Computed values

| formula | symmetry | system | functional | remark | result | expt. |
|---|---|---|---|---|---|---|
| TiTaW2 | P4/mmm | - | EAM (force field) | - | elastic constant C44 121.2 GPa; Poisson's ratio (Hill average) 0.300; longitudinal speed of sound in a polycrystal 4.877 km/s; transverse speed of sound in a polycrystal 2.606 km/s; elastic Debye temperature 339.2 K | - |
| BaPbPBr | Pmm2 | - | DFT (PBEsol) | - | lowest optical phonon at the zone centre (negative if imaginary) -34.97 cm⁻¹ | - |
| AlSb | R-3m | - | r2SCAN meta-GGA | - | lowest optical phonon at the zone centre (negative if imaginary) 53.14 cm⁻¹ | - |
| BaSrSnZrO6 | Pmmm | - | DFT-LDA | - | electron effective mass 0.41 m_e | - |
| Nb4CrN5 | C2/m | - | DFT (PBE) | - | volume 10.5 Å³/atom | - |
| ordered PbS0.5Se0.5 | R-3m | - | DFT-LDA | doubtful: it includes the strain energy of another functional's geometry | formation energy -0.57 eV/atom | - |
| omeiite (OsAs2) | Pnnm | - | WC | - | volume 16.9 Å³/atom | volume = 16.66 Å³/atom (298 K, diffraction) |
| SnSi4C5 | P3m1 | +3% uniaxial strain along [1-100] | DFT (PBEsol) | - | lattice constant a 3.241 Å; lattice constant c 13.03 Å; density 4.153 g/cm³; mean distance to the nearest neighbour 1.906 Å; shortest distance from Si to its first shell of neighbours 1.848 Å; longest distance from Si to its first shell of neighbours 1.972 Å | - |
| LaNbO4 | P-4m2 | - | HSE06 hybrid DFT | - | theoretical smallest direct gap 3.280 eV | LaNbO4 (monoclinic fergusonite, C2/c): band gap = 4.35 eV (powder, UV-vis diffuse reflectance) |
| Ba2ZnTeO6 | Fm-3m | - | DFT (PBE) | - | density 6.705 g/cm³; mean distance to the nearest neighbour 2.169 Å; lattice constant a 8.234 Å; mean distance from the Te site to its 6 nearest neighbours 1.958 Å | - |
| ordered NiGe0.5Si0.5 | Pmc21 | -3.6% uniaxial deformation along [100] | DFT (PBEsol) | - | density of states at the Fermi level 0.312 states/eV per atom; energy relative to the unstrained cell 3.322 meV/atom; uniaxial stress, positive in tension -2.072 GPa | - |
| Fe3SiO5 | Pmn21 | - | r2SCAN meta-GGA | - | magnetic moment 0.00 μB/atom | - |
| GaS | - | sheet | DFT (PBEsol) | - | lowest optical phonon at the zone centre (negative if imaginary) 67.51 cm⁻¹ | - |
| B2NP | Amm2 | at 2 GPa | r²SCAN+D4 | doubtful | hole mass (harmonic mean over directions) 0.448 m_e | - |
| W3ReS2Se6 | P3m1 | - | r²SCAN+rVV10 | - | density of states within about 0.4 eV of the Fermi level 0.235 states/eV per atom | - |
| ordered Ga0.75Al0.25N | Cm | - | DFT (PBEsol) | - | lattice constant a 11.65 Å; lattice constant b 3.164 Å; lattice constant c 5.476 Å; density 5.446 g/cm³; mean distance to the nearest neighbour 1.919 Å; β of the conventional cell 118.0 ° | - |